First-principles data

crystal & symmetry & theory & volume [Å³ per atom] & measured \\
\hline
Ba$_4$Cu$_3$ScO$_9$ & Pm-3n, #223 & r2SCAN+U & 15 & - \\
Rb$_4$CrSe$_4$ & P4$_2$/nmc, #137 & r2SCAN+rVV10 & 35 & - \\
Bi2O3 & I213 & HSE06 & 18 & Bi2O3 (P-421c): volume = 16.91 Å³/atom (diffraction) \\
LiTlBa$_2$Mg$_4$Mo$_2$O$_8$(PO$_4$)$_4$ & R3, #146 & r2SCAN+rVV10 & 12 & - \\